First-principles data

Task: estimate the DFT-HSE06 result for Au2Cs4Cu2SSe2Te (space group P1).
Answer: Voigt–Reuss–Hill shear modulus 5.32 GPa, Young's modulus (Voigt–Reuss–Hill average) 14.04 GPa, ΔH_mix relative to Cs2AuCuTeSe (Cm) and Cs2AuCuSeS (Cm) 3.871 meV per atom, νH 0.318, isotropic aggregate VP 2.059 km s⁻¹ and transverse acoustic velocity vT in polycrystalline form 1.063 km s⁻¹

Q: What does PET-OMat-S (machine-learned potential) give for Mo8Cr (space group I4/mmm)?
A: The Voigt–Reuss–Hill shear modulus is 108.0 GPa, the Young's modulus (Voigt–Reuss–Hill average) is 282.1 GPa, the C11 is 426.4 GPa, the C12 is 152.2 GPa, the C13 is 150.5 GPa and the C33 is 427.4 GPa.

Task: estimate the PET-OMat-S (machine-learned potential) result for RuNiCuAl2 (space group I4mm).
Answer: Voigt–Reuss–Hill shear modulus 70.55 GPa, Young's modulus (Voigt–Reuss–Hill average) 184.8 GPa, C11 215.9 GPa, C12 139.1 GPa, C13 133.8 GPa and C33 213.7 GPa

Task: estimate the MACE-MPA-0 (machine-learned potential) result for Hf4N4Nb3Ta (space group I4mm).
Answer: Voigt–Reuss–Hill shear modulus 97.26 GPa, Young's modulus (Voigt–Reuss–Hill average) 257.8 GPa, highest phonon frequency at q = 0 for the cell used in the calculation 576.6 cm⁻¹, ΔH_mix relative to HfNbN (P4/nmm) and HfTaN (P4/nmm) 0.787 meV per atom, νH 0.326 and isotropic aggregate VP 5.549 km s⁻¹

Q: What does EAM (force field) give for CoCuNi (space group P4/nmm)?
A: The Voigt–Reuss–Hill shear modulus is 66.98 GPa, the Young's modulus (Voigt–Reuss–Hill average) is 174.4 GPa, the C11 is 264.4 GPa, the C12 is 59.37 GPa, the C13 is 121.9 GPa and the C33 is 187.3 GPa.

Task: estimate the PET-OMat-S (machine-learned potential) result for HfZr5RuS (space group P1).
Answer: Voigt–Reuss–Hill shear modulus 43.37 GPa, Young's modulus (Voigt–Reuss–Hill average) 114.7 GPa, highest phonon frequency at q = 0 for the cell used in the calculation 423.7 cm⁻¹, ΔH_mix relative to Zr6RuS (P-1) and Hf6RuS (P-1) -5.737 meV per atom, νH 0.323 and isotropic aggregate VP 4.680 km s⁻¹

Task: estimate the MACE-MPA-0 (machine-learned potential) result for MnN3SrZr (space group P21/m).
Answer: Voigt–Reuss–Hill shear modulus 46.43 GPa, Young's modulus (Voigt–Reuss–Hill average) 118.2 GPa, νH 0.274, isotropic aggregate VP 5.396 km s⁻¹, transverse acoustic velocity vT in polycrystalline form 3.013 km s⁻¹ and Debye temperature derived from elastic moduli 405.6 K

Q: What does PET-OMat-S (machine-learned potential) give for VMo (space group Pmmn)?
A: The Voigt–Reuss–Hill shear modulus is 62.59 GPa, the Young's modulus (Voigt–Reuss–Hill average) is 171.1 GPa and the νH is 0.366.

Task: estimate the PET-MAD-S 1.6 (machine-learned potential) result for AgIn4Rh5 (space group P4/mmm).
Answer: Voigt–Reuss–Hill shear modulus 59.51 GPa, Young's modulus (Voigt–Reuss–Hill average) 157.3 GPa, C11 188.6 GPa, C12 131.7 GPa, C13 118.8 GPa and C33 206.9 GPa

Task: estimate the MACE-MPA-0 (machine-learned potential) result for CrFePd6 (space group P4/mmm).
Answer: Voigt–Reuss–Hill shear modulus 75.54 GPa, Young's modulus (Voigt–Reuss–Hill average) 196.3 GPa, C11 278.8 GPa, C12 75.78 GPa, C13 131.6 GPa and C33 229.5 GPa

Q: What does Stillinger-Weber (force field) give for Cd4HgS3Te2 (space group Cm)?
A: The Voigt–Reuss–Hill shear modulus is 27.62 GPa, the Young's modulus (Voigt–Reuss–Hill average) is 70.46 GPa, the νH is 0.276, the isotropic aggregate VP is 3.884 km s⁻¹, the transverse acoustic velocity vT in polycrystalline form is 2.162 km s⁻¹ and the Debye temperature derived from elastic moduli is 235.6 K.

Task: estimate the MACE-MPA-0 (machine-learned potential) result for BaZnAl3 (space group I-4m2).
Answer: Voigt–Reuss–Hill shear modulus 27.28 GPa, Young's modulus (Voigt–Reuss–Hill average) 69.10 GPa, C11 87.64 GPa, C12 16.79 GPa, C13 39.21 GPa and C33 79.99 GPa

Q: What does SevenNet-l3i5 (machine-learned potential) give for Si3Te4 (space group C2/m)?
A: The Voigt–Reuss–Hill shear modulus is 15.71 GPa, the Young's modulus (Voigt–Reuss–Hill average) is 38.52 GPa, the highest phonon frequency at q = 0 for the cell used in the calculation is 274.2 cm⁻¹, the νH is 0.226, the isotropic aggregate VP is 2.918 km s⁻¹ and the transverse acoustic velocity vT in polycrystalline form is 1.737 km s⁻¹.

Q: What does r2SCAN+rVV10 give for NiC2N2S2 (space group C2/m)?
A: The Voigt–Reuss–Hill shear modulus is 15.64 GPa, the Young's modulus (Voigt–Reuss–Hill average) is 40.18 GPa, the largest local magnetic moment (spin contribution) is 1.460 Bohr magnetons and the νH is 0.285.
Experimentally, NiC2N2S2 (C2/m) has an ordered moment of 1.75 μB (for Ni, 1.5 K, neutron powder diffraction).

Task: estimate the MACE-MPA-0 (machine-learned potential) result for Co4Ge2La3ScSi2 (space group I4mm) (remark: doubtful: it relaxed to a cell whose proportions differ from the given one's by over 8%).
Answer: Voigt–Reuss–Hill shear modulus 33.80 GPa, Young's modulus (Voigt–Reuss–Hill average) 86.31 GPa, highest phonon frequency at q = 0 for the cell used in the calculation 323.5 cm⁻¹, ΔH_mix relative to La2Co2GeSi (P4mm) and Sc2Co2GeSi (P4mm) 19.47 meV per atom, νH 0.277 and isotropic aggregate VP 4.116 km s⁻¹

Task: estimate the PET-OMat-S (machine-learned potential) result for Ag2Au8Cr (space group P-1) (remark: not the ground state).
Answer: Voigt–Reuss–Hill shear modulus 24.41 GPa, Young's modulus (Voigt–Reuss–Hill average) 68.08 GPa, νH 0.395, isotropic aggregate VP 2.984 km s⁻¹, transverse acoustic velocity vT in polycrystalline form 1.244 km s⁻¹ and Debye temperature derived from elastic moduli 160.9 K

Task: estimate the PET-OMat-S (machine-learned potential) result for Cl3I2In5 (space group C2/m).
Answer: Voigt–Reuss–Hill shear modulus 3.88 GPa, Young's modulus (Voigt–Reuss–Hill average) 10.60 GPa, νH 0.366, isotropic aggregate VP 2.122 km s⁻¹, transverse acoustic velocity vT in polycrystalline form 0.975 km s⁻¹ and Debye temperature derived from elastic moduli 97.28 K

Q: What does PET-OMat-S (machine-learned potential) give for CoGe4Mo4Ni3 (space group Pm)?
A: The Voigt–Reuss–Hill shear modulus is 80.77 GPa, the Young's modulus (Voigt–Reuss–Hill average) is 214.2 GPa, the highest phonon frequency at q = 0 for the cell used in the calculation is 300.6 cm⁻¹, the ΔH_mix relative to MoCoGe (Pnma) and MoNiGe (Pnma) is 1.325 meV per atom, the νH is 0.326 and the isotropic aggregate VP is 5.814 km s⁻¹.

Q: What does SevenNet-0 (machine-learned potential) give for Sr4Li4Cu3AgO8 (space group Pm)?
A: The Voigt–Reuss–Hill shear modulus is 18.30 GPa, the Young's modulus (Voigt–Reuss–Hill average) is 49.80 GPa, the highest phonon frequency at q = 0 for the cell used in the calculation is 719.3 cm⁻¹, the ΔH_mix relative to SrLiCuO2 (P-4m2) and SrLiAgO2 (P-4m2) is -2.079 meV per atom, the νH is 0.361 and the isotropic aggregate VP is 4.322 km s⁻¹.

Q: What does MACE-MPA-0 (machine-learned potential) give for Al5Co2Ni2Ru (space group P4mm)?
A: The Voigt–Reuss–Hill shear modulus is 95.39 GPa, the Young's modulus (Voigt–Reuss–Hill average) is 242.7 GPa, the C11 is 268.1 GPa, the C12 is 138.6 GPa, the C13 is 127.0 GPa and the C33 is 277.3 GPa.

Q: What does PET-OMAD-S (machine-learned potential) give for Mo4Ta4W3 (space group C2/m)?
A: The Voigt–Reuss–Hill shear modulus is 82.23 GPa, the Young's modulus (Voigt–Reuss–Hill average) is 221.4 GPa, the νH is 0.346, the isotropic aggregate VP is 4.754 km s⁻¹, the transverse acoustic velocity vT in polycrystalline form is 2.305 km s⁻¹ and the Debye temperature derived from elastic moduli is 304.9 K.

Task: estimate the SevenNet-0 (machine-learned potential) result for Ga2MoTi2 (space group P4/mbm) (remark: doubtful: the cell is unstable against strain in DFT).
Answer: Voigt–Reuss–Hill shear modulus 43.98 GPa, Young's modulus (Voigt–Reuss–Hill average) 120.2 GPa, C11 217.4 GPa, C12 145.2 GPa, C13 124.5 GPa and C33 161.3 GPa

Task: estimate the MACE-MPA-0 (machine-learned potential) result for MoTa9 (space group C2/m).
Answer: Voigt–Reuss–Hill shear modulus 40.78 GPa, Young's modulus (Voigt–Reuss–Hill average) 115.1 GPa, highest phonon frequency at q = 0 for the cell used in the calculation 166.1 cm⁻¹, νH 0.411, isotropic aggregate VP 4.111 km s⁻¹ and transverse acoustic velocity vT in polycrystalline form 1.599 km s⁻¹

Q: What does SevenNet-0 (machine-learned potential) give for Cu2MoTi3 (space group P4/mmm)?
A: The Voigt–Reuss–Hill shear modulus is 15.64 GPa, the Young's modulus (Voigt–Reuss–Hill average) is 45.01 GPa, the C11 is 160.7 GPa, the C12 is 114.2 GPa, the C13 is 107.7 GPa and the C33 is 136.3 GPa.